Calculated properties

Formula & Symmetry & System & experiment & Theory & Incompressibility [GPa] \\
\hline
ordered Ga$_{0.25}$Al$_{0.75}$Sb & P$\bar{4}$m2 & - & - & PET-OMAD-S (machine-learned potential) & 47 \\
RuCuNb$_2$ & P4/mmm & - & - & DFT (r2SCAN) & 205 \\
CdZn$_2$SeTe$_2$ & I$\bar{4}$m2 & - & - & PET-OMat-S+D3(BJ) (machine-learned potential) & 49 \\
L12 LuAl3 & Pm-3m & - & - & PW91 & 79 \\
K$_2$NaInF$_6$ & Fm$\bar{3}$m & - & - & DFT-PBEsol & 43 \\
HfNbB$_4$ & Pmmm & - & - & PET-OMAD-S (machine-learned potential) & 248 \\
WTiN & Pmn21 & - & - & DFT-PBEsol & 288 \\
rock-salt CaO & Fm-3m & at 4 GPa & CaO (cubic, Fm-3m) at ambient pressure: bulk modulus 114.7 GPa & PET-OMAD-S (machine-learned potential) & 127 \\
AlB2-type HfB$_2$ & P6/mmm & at a pressure of 10 GPa & HfB2 (P6/mmm): bulk modulus 282 GPa (powder, radial X-ray diffraction under pressure) & DFT-PBEsol & 303 \\
cubic CdSe & F$\bar{4}$3m & - & CdSe (wurtzite, P63mc): bulk modulus 53 GPa & DFT-PBE & 45 \\
Nb$_4$Ru$_2$CN & P$\bar{3}$m1 & - & - & DFT-PBEsol & 262 \\
CaCl$_2$ & Fm$\bar{3}$m & - & - & PBE+D3(BJ) & 43 \\